Computed values

| Crystal | Symmetry | Case | experimental value | Method | Result |
|---|---|---|---|---|---|
| Mo<sub>3</sub>Ir intermetallic | Pm-3n | point defect La<sub>Mo</sub>, 1 of 24 replaced | - | DFT (r2SCAN) | unit-cell parameter a 5.009 Å; average distance from the dopant site to its 14 nearest neighbors 3.010 Å; relative variation of the volume per atom 2.545 % |
| TiMnRh<sub>2</sub> intermetallic | P4/mmm | - | - | DFT (r2SCAN) | unit-cell parameter a 3.094 Å; unit-cell parameter c 6.044 Å |
| B3 beryllium telluride | - | point defect Ge<sub>Te</sub>, 1 of 27 replaced | - | DFT (r2SCAN) | unit-cell parameter a 5.645 Å; average distance from the dopant site to its 4 nearest neighbors 2.365 Å; relative variation of the volume per atom -0.712 % |
| Y4Ag2ZnAl | R-3m | - | - | DFT (r2SCAN) | unit-cell parameter a 5.120 Å; unit-cell parameter c 25.05 Å; calculated density 5.815 g/cm^3; mean NN distance 3.103 Å; minimum nearest-neighbour distance 3.079 Å |
| In<sub>5</sub>GaP<sub>5</sub>As | Pmm2 | - | - | DFT (r2SCAN) | unit-cell parameter a 4.141 Å; b-axis length 4.142 Å; unit-cell parameter c 17.63 Å |
| Rb<sub>3</sub>NaW<sub>2</sub>O<sub>8</sub> (rubidium sodium tungsten oxide) | P-3m1 | point defect H<sub>O</sub> (2-fold site), 1 of 16 replaced | - | DFT (r2SCAN) | unit-cell parameter a 6.183 Å; unit-cell parameter c 7.854 Å; ⟨d<sub>NN</sub>⟩ at the dopant site 1.795 Å; relative variation of the volume per atom 0.780 % |
| Pt2Pd9Cu | P4/mmm | Cd substituting for Pd (site 4 of 4), 11.1% Cd | - | DFT (r2SCAN) | unit-cell parameter a 3.897 Å; unit-cell parameter c 11.87 Å; average distance from the dopant site to its 12 nearest neighbors 2.794 Å; relative variation of the volume per atom 2.188 % |
| Zr3O | R-3c | - | a = 5.63, c = 15.592 Å (diffraction) | DFT (r2SCAN) | unit-cell parameter a 5.657 Å; unit-cell parameter c 15.59 Å; calculated density 6.680 g/cm^3; mean NN distance 2.271 Å; mean Zr–neighbor distance (2 nearest neighbors) 2.271 Å |